Computed values

Within r2SCAN+rVV10, monoclinic ZrHf3Se8 (C2/m, #12) ((100) in-plane biaxial strain of +1%) (remark: doubtful) is found to have a me* of 0.52 mₑ.
Within PBE, a sheet of WMoS4 (-0.75% biaxial strain in its plane) is found to have a theoretical band gap of 1.80 eV.
Ta2N (P-3m1) was studied in PBEsol, where its a equals 3.082 angstrom, its c-axis length equals 4.821 angstrom, its mass per unit volume equals 15.74 g/cm^3, its nearest-neighbor distance averaged over all atoms equals 2.160 angstrom, its shortest Ta–neighbor distance in the first coordination shell equals 2.160 angstrom and its maximum distance from Ta to its first-shell neighbors equals 2.160 angstrom. As measured, it has a = 3.048, c = 4.918 Å (Mo2C type, pseudohexagonal). As measured, Ta2N (hexagonal) has a density of 15.81 g/cm³.
tetragonal Ti3BaO6 (P4/mmm, #123) (at 3 GPa) was studied in PET-OMat-S (machine-learned potential), where its cell volume per atom equals 12.0 Å³ per atom.
rhombohedral Zr2Mo2C3N (R-3m, #166) was studied in PET-MAD-S 1.6 (machine-learned potential), where its B0 equals 263 GPa.
Within PET-OMat-S (machine-learned potential), tetragonal Ag2YB2C (I4/mmm, #139) is found to have a lowest ω_opt(Γ) (< 0 if imaginary) of 28.84 cm-1.
trigonal HfSiGe2 (P3m1, #156) was studied in PBEsol, where its mass per unit volume equals 6.050 g/cm^3, its nearest-neighbor distance averaged over all atoms equals 2.484 angstrom, its a equals 3.981 angstrom, its c-axis length equals 21.11 angstrom and its mean Hf-site bond distance (CN = 4) equals 2.605 angstrom.
A nanosheet of CuTe (copper(II) telluride) was studied in PBE (remark: doubtful), where its DOS within ~0.2 eV of EF equals 0.318 states/eV per atom.
Within PBE, tetragonal BiBa2 (I4/mmm, #139) ((001) in-plane biaxial strain of -1%) is found to have a perpendicular strain ε⊥ along the (001) normal of 0.461 %.
fluorite-type cobalt disilicide (Fm-3m, #225) was studied in CHGNet 0.3.0 (machine-learned potential), where its cell volume per atom equals 12.9 Å³ per atom. Experiment gives it a volume of 12.87 Å³/atom (diffraction).
Within LDA, tetragonal AlYN2 (P-4m2, #115) is found to have a theoretical band gap of 0.82 eV.
Within PBE, hexagonal Sn3NbTe8 (P-6m2, #187) (remark: doubtful: it includes the strain energy of another functional's geometry) is found to have an E_form of -0.04 eV/atom.
Within PBEsol, tetragonal Mo2LaLiO8 (I-4, #82) (at 8 GPa) (remark: doubtful) is found to have a me* of 5.35 mₑ.
Within PET-OMat-S (machine-learned potential), hexagonal VNb3Se6 (P6322, #182) (+0.75% uniaxial deformation along [1-100]) is found to have a cell volume per atom of 20.5 Å³ per atom.
orthorhombic Cr2PI (Pmn21, #31) (-1% uniaxial deformation along [001]) was studied in PBE, where its cell volume per atom equals 19.8 Å³ per atom.
monoclinic Al8P7As (Cm, #8) was studied in rSCAN, where its hole eff. mass (directional harmonic avg.) equals 0.324 mₑ.